Calculated properties

formula, space group, method, a [Å], cell length c [Å], measured
TiPt₄Se₁₀, "P-3m1, #164", r²SCAN+D3(BJ), 3.695, 27.20, -
BaPb₂C₂O₆F₂, "R-3m, #166", r²SCAN+D3(BJ), 5.158, 23.34, "a = 5.186, c = 23.488 Å (293 K, diffraction)"